Calculated properties

PBE+D3(BJ) gives 2H β-gallium selenide (1.5 GPa) a directionally averaged hole effective mass (harmonic mean) of 0.203 m0. Measurements on GaSe (hexagonal, P63/mmc) at ambient pressure find a hole mass of 0.2 m_e (along c).
HSE06@PBE gives a sheet of SnTe (+1.5% uniaxial strain in its plane, at right angles to a shortest lattice vector) (remark: doubtful: the k-points may have missed a band edge, or a crossing of bands) an ionisation energy of 4.01 eV.
PBE predicts that Ta4NBr (space group P4mm) (remark: doubtful: the k-mesh, or the interpolation on it, may be too coarse) has a near-Fermi-level density of states (DOS, window half-width ≈ 0.2 eV) of 0.581 states/eV per atom.
r²SCAN predicts that monoclinic ordered Hf₀.₅Zr₀.₂₅Ti₀.₂₅O₂ (space group P2, No. 3) (remark: doubtful: it includes the strain energy of another functional's geometry) has a ΔE_f of -3.70 eV per atom.
PET-OMat-S (machine-learned potential) gives HfTaNb2N4 (space group P2/m) a bulk modulus B_0 of 287 GPa.
PBEsol predicts that BaSrHfTiO6 (space group F-43m) (-2.25% biaxial strain in the (001) plane, other dimensions held) has a calculated bandgap energy of 2.52 eV.
PBE+D3(BJ) gives hexagonal Al₂NP (space group P-6m2, No. 187) (remark: without LO-TO splitting) a highest optical phonon frequency at Γ of 717 cm⁻¹.
PET-OMAD-S (machine-learned potential) gives AlGaP2 (space group P-4m2) a minimum optical phonon frequency ω_min at the Γ point (imaginary modes negative) of 112.8 cm⁻¹.
LAK predicts that a sheet of AgInI₂ (uniaxial Δa/a_0 = +1.6% at fixed transverse dimensions, with a the shortest lattice vector) (remark: doubtful) has a directionally averaged hole effective mass (harmonic mean) of 0.896 m0.
PBEsol gives monoclinic CoZnO₂ (space group Cm, No. 8) ((001) in-plane biaxial strain of -1%) a maximum atom-resolved spin moment of 2.499 μ_B, an E_strained − E_unstrained of 0.843 meV atom⁻¹ and an average in-plane stress (tensile positive) of -1.249 GPa.
EAM (force field) predicts that face-centered cubic titanium has a bulk modulus B_0 of 98 GPa. When Ti (P63/mmc) is measured, the bulk modulus is 105.1 GPa (isothermal).
r²SCAN gives trigonal TlCrS₂O₈ (space group P321, No. 150) a maximum atom-resolved spin moment of 2.810 μ_B.
RPBE predicts that monoclinic Ga₆PAs₂Sb₃ (space group Pm, No. 6) (remark: doubtful: it includes the strain energy of another functional's geometry) has a ΔE_f of -0.21 eV per atom.
PBEsol predicts that CrTiHfN3 (space group P3m1) (-1.2% uniaxial strain along [0001]) has an a of 3.075 angstrom, a unit-cell edge length c of 7.063 angstrom, a ρ_calc of 9.201 g/cm³, an average nearest-neighbor distance ⟨d_NN⟩ of 2.106 angstrom, a d_min(Cr–first shell) of 2.047 angstrom and a longest Cr bond length in the first coordination shell of 2.096 angstrom.
PBE gives tetragonal Nb₂Cu (space group P4/mmm, No. 123) a cell volume per atom of 18.2 Å3/atom.
GFN1-xTB (tight binding) predicts that a sheet of ZrSSe (strained +3% along both in-plane axes) has a conduction-band effective mass of 1.27 m0.
PBE predicts that hcp niobium (space group P6₃/mmc, No. 194) (remark: without LO-TO splitting) has a highest optical phonon frequency at Γ of 237 cm⁻¹.
PBEsol predicts that tetragonal NiAgSi₄ (space group P4/mmm, No. 123) ((001) in-plane biaxial strain of -3%) has an a of 3.650 angstrom, a unit-cell edge length c of 6.837 angstrom, a ρ_calc of 5.085 g/cm³, an average nearest-neighbor distance ⟨d_NN⟩ of 2.394 angstrom, a d_min(Ag–first shell) of 2.676 angstrom and a longest Ag bond length in the first coordination shell of 2.676 angstrom.
PBE predicts that trigonal ordered In₀.₅Al₀.₅N (space group P3m1, No. 156) (uniaxial ε_[0001] = +1.5%, ε_⊥ = 0) has an average nearest-neighbor distance ⟨d_NN⟩ of 1.994 angstrom, a d_min(Al–first shell) of 1.897 angstrom and a longest Al bond length in the first coordination shell of 2.013 angstrom.
r²SCAN predicts that KBiTi2O6 (space group Pmm2) (remark: doubtful: it includes the strain energy of another functional's geometry) has a ΔE_f of -2.71 eV per atom.
MS2 gives rhombohedral ordered In₀.₂₅Ga₀.₇₅P (space group R3m, No. 160) ((0001) in-plane biaxial strain of +1.5%) a conduction-band effective mass of 0.17 m0.
vdW-DF-C09 predicts that tetragonal magnesium titanate (space group P4mm, No. 99) has a cell volume per atom of 12.1 Å3/atom. In the lab, MgTiO3 (R-3) shows a volume of 10.25 Å³/atom (diffraction).
rev-vdW-DF2 predicts that a sheet of ordered Sn₀.₅Ge₀.₅S (+1.5% in-plane uniaxial strain perpendicular to the shortest lattice vector) has a CBM depth below vacuum of 4.06 eV.
LDA predicts that zinc-blende AlP (space group F-43m) (-1.6% uniaxial strain along [110]) has a calculated bandgap energy of 1.31 eV. In the lab, unstrained AlP (F-43m) shows a band gap of 2.45 eV (300 K, indirect absorption edge).